DFT results

Mg2SnSiP4 (I-4); DFT (r2SCAN); D_calc: 2.90 g/cc; energy above the convex hull of competing phases: 4 meV per atom; cohesive energy per atom: 3.58 eV/atom
tetragonal Pd2AgCd (I4/mmm); DFT (r2SCAN); magnetization M: 0.00 Bohr magnetons per atom
monoclinic Li2SnO2 (P2_1/m); optB86b-vdW; average volume per atom: 13.8 Å3/atom
Mg3Ge (Fm-3m); r²SCAN, for the best-conducting or the mean polarisation; Epl of the lowest plasmon mode (best-conducting or average polarization): 13.07 eV
tetragonal NiSi3P4 (I-42m); a learned potential, quasi-harmonic to first order, on a structure that the potential relaxed and DFT didn't; average linear thermal expansion coefficient at 300 K (machine-learning potential): 3.9 ppm/K; average coefficient of linear thermal expansion between 300 and 1000 K from a machine-learned interatomic potential: 5.1 ppm/K; average Grüneisen parameter at 300 K from a machine-learning potential: 0.72; αV KT (300 K, ML potential): 1.38 MPa/K; MLIP-predicted coefficient of thermal expansion αa at 300 K: 4.0 ppm/K; coefficient of thermal expansion in the b direction at 300 K calculated with a machine learning interatomic potential: 4.0 ppm/K
TiSe (P63/mmc); DFT-PBEsol; formation energy: -1.20 eV/atom [lab value: TiSe (phase not stated): formation enthalpy = -222 kJ/mol (298.15 K, provisional value, uncertainty 42 kJ/mol, phase homogeneity range uncertain, calorimetry)]
tetragonal MgNH (P4/nmm); rev-vdW-DF2; average volume per atom: 11.2 Å3/atom [lab value: MgNH (P6/m): volume = 11.87 Å³/atom (300 K, diffraction)]
orthorhombic TlCuHfS3 (Cmcm), temperature: 300; Boltzmann equation in PET-MAD, on a structure that the potential relaxed and DFT didn't; relative coherence contribution to the lattice thermal conductivity at 300 K (BTE, machine-learned potential): 10 %; four-phonon scattering fraction for heat-carrying phonons at 300 K (BTE, MLIP): 19 %; phonon mean free path at 50% cumulative lattice thermal conductivity at 300 K (BTE, machine-learning potential): 5.8 nm
orthorhombic Cs2AgI5 (Pmm2); r²SCAN+rVV10; formation energy: -0.95 eV/atom
monoclinic FeGaTe2 (C2/m); r²SCAN+rVV10; magnetization M: 0.00 Bohr magnetons per atom
monoclinic LaLuW2N6 (Pc); hybrid DFT (HSE06); theoretical minimum direct energy gap: 1.80 eV; theoretical fundamental gap including spin–orbit effects: 1.80 eV
cubic K2Zn(CN)4 (Fd-3m); hybrid DFT (HSE06); theoretical minimum direct energy gap: 7.89 eV
CaBeB (P-6m2); r²SCAN+rVV10; D_calc: 2.24 g/cc; energy above the convex hull of competing phases: 425 meV per atom; cohesive energy per atom: 3.94 eV/atom; total density of states (TDOS) at EF: 0.49 per eV per atom
cubic Na3AsS3 (P2_13); r²SCAN+rVV10; average volume per atom: 21.6 Å3/atom [lab value: volume = 22.45 Å³/atom (diffraction)]
tetragonal CaMg2Cd2 (P4/mbm), wavelength: 633, thickness: 10; PBE, from the optical spectrum; intraband plasma frequency: 5.32 eV
HgIn2S4 thiospinel; hybrid DFT (HSE06); theoretical minimum direct energy gap: 1.72 eV; D_calc: 5.69 g/cc; energy above the convex hull of competing phases: -34 meV per atom [lab value: smallest direct gap = 1.75 eV (optical reflection), density = 5.79 g/cm³ (spinel, directly measured density)]